{"formula": "(100)-oriented MoHfO4 surface", "sg": "Cmmm", "case": "d_slab = 13.4 Å", "xc": "r²SCAN", "calculated bandgap energy [eV]": 0.00}
{"formula": "δ-yttrium dihydride", "sg": "Fm-3m", "experiment": "volume 12.02 Å³/atom (diffraction)", "xc": "MACE-MPA-0 (machine-learned potential)", "mean atomic volume [Å³/atom]": 11.9}
{"formula": "(11-20)-oriented AuNb4SiC2 surface", "sg": "P-6m2", "case": "d_slab = 4.8 Å", "xc": "MACE-MPA-0 (machine-learned potential)", "surface energy σ [J/m^2]": 2.12}
{"formula": "ordered AlAs0.5Sb0.5", "sg": "I-42d", "case": "gallium substitutional on aluminum, with 3.12% gallium", "xc": "HSE", "unit-cell parameter a [Å]": 5.928, "unit-cell edge length c [Å]": 11.81, "mean dopant–neighbour distance over the 4 closest atoms [Å]": 2.566, "lattice volume change on a per-atom basis [%]": -0.026}
{"formula": "CaCl2", "sg": "Pbcn", "case": "Bi substituting for Ca, 1 in 8", "xc": "LMBJ", "total magnetization of the cell [μ_B]": 1, "highest spin magnetic moment among all atomic sites [μ_B]": 0.529}
{"formula": "(010)-oriented Zn2SrCs2S4 surface", "sg": "C2/m", "case": "d_slab = 8.1 Å", "xc": "r²SCAN", "surface energy σ [J/m^2]": 0.52}
{"formula": "pseudolyonsite (copper(II) orthovanadate)", "case": "bismuth substitutional on copper (site 1 of 2), substituted fraction x = 1/6", "xc": "PBE0-1/3", "remark": "not the ground state", "calculated gap between the highest occupied and lowest unoccupied levels [eV]": 0.000, "total magnetization of the cell [μ_B]": 4, "highest spin magnetic moment among all atomic sites [μ_B]": 0.737}
{"formula": "Gd4Ca3O9", "sg": "R3", "case": "strontium substitutional on calcium (site 3 of 3), substituted fraction x = 1/6", "xc": "SevenNet-l3i5 (machine-learned potential)", "substitution energy [eV]": 0.23}
{"formula": "cadmium polonide", "sg": "F-43m", "case": "neutral cadmium-on-polonium antisite defect, 32-atom simulation cell", "xc": "GGA-PBEsol", "remark": "doubtful: the moment doesn't fit the electron count, so bands are partly filled on this k-mesh", "calculated gap between the highest occupied and lowest unoccupied levels [eV]": 0.000}
{"formula": "MgZnSe2", "sg": "I-42d", "case": "(110) surface, 6.2 Å film", "xc": "GGA-PBEsol", "EA [eV]": 3.55}
{"formula": "W2SSe3", "sg": "P3m1", "case": "neutral W vacancy (site 1 of 4), 48-atom cell", "xc": "r²SCAN+rVV10", "remark": "doubtful: the moment doesn't fit the electron count, so bands are partly filled on this k-mesh", "total magnetization of the cell [μ_B]": 1.071, "highest spin magnetic moment among all atomic sites [μ_B]": 0.090}
{"formula": "InGaAl3Sb5", "sg": "Cm", "case": "(010) surface, 4.4 Å film", "xc": "GGA-PBEsol", "calculated bandgap energy [eV]": 1.28}
{"formula": "(010)-oriented GaCd2AgSe4 surface", "sg": "Cm", "case": "d_slab = 10.4 Å", "xc": "HSE", "EA [eV]": 4.15}
{"formula": "(001)-oriented BiZnTi surface", "sg": "I4/mmm", "case": "d_slab = 13.7 Å", "xc": "HSE", "remark": "doubtful: it includes the strain energy of another functional's geometry", "surface energy σ [J/m^2]": 0.29}
{"formula": "AlY3C", "sg": "Pm-3m", "case": "zinc substitutional on aluminum, substituted fraction x = 1/8", "xc": "r²SCAN", "unit-cell parameter a [Å]": 4.888, "mean dopant–neighbour distance over the 12 closest atoms [Å]": 3.455, "lattice volume change on a per-atom basis [%]": -0.001}
{"formula": "Ir2CaB2", "sg": "Fddd", "xc": "r²SCAN+SOC", "DOS within ~0.2 eV of E_F [states/eV per atom]": 0.157}